DFT results

HSE06 run on ordered Hg₀.₂Cd₀.₈S₀.₄Te₀.₆ (R3m, No. 160) finished: calculated VBM–CBM gap = 0.49 eV
PBEsol run on Sc₄InAl₂N₇ (R3̄m, No. 166), at 4.5 GPa finished: calculated VBM–CBM gap = 0.63 eV
HSE06 run on Pb₃Hg₃S₂Se₄ (Cm, No. 8) finished: calculated VBM–CBM gap = 1.01 eV
TPSSh run on MnSe (P63mc) (remark: not the ground state) finished: calculated VBM–CBM gap = 1.40 eV; vs measured: MnSe (P63mc): band gap 3.5 eV (nanostructure, optical gap)
HSE06 run on Ba₂AuN (Cmcm, No. 63), (001) biaxial strain, ε = -2% finished: calculated VBM–CBM gap = 0.16 eV
HSEsol run on Mg7Sn (Fm-3m), +3% biaxial strain in the (001) plane, other dimensions held finished: calculated VBM–CBM gap = 0.00 eV
r2SCAN run on KGaSe₂ (I4̄2d, No. 122), lattice fixed to that of KInSe₂ finished: calculated VBM–CBM gap = 1.96 eV
TPSS run on Sr2YInTe4 (P2/m) finished: calculated VBM–CBM gap = 0.00 eV
r2SCAN run on TiSi₂O₆ (C222, No. 21), at 5 GPa finished: calculated VBM–CBM gap = 4.89 eV
HSE06 run on Sn₂Ge₅Se₃Te₄ (Cm, No. 8), (100) biaxial strain, ε = +2% finished: calculated VBM–CBM gap = 0.29 eV
RS-DDH run on C₃₈H₄₀Cl₆N₆O₂S₂ (P1̄, No. 2), at 2 GPa finished: calculated VBM–CBM gap = 1.35 eV
LDA run on BaPbGa4O8 (Pm), on the lattice of BaPbAl4O8 finished: calculated VBM–CBM gap = 3.14 eV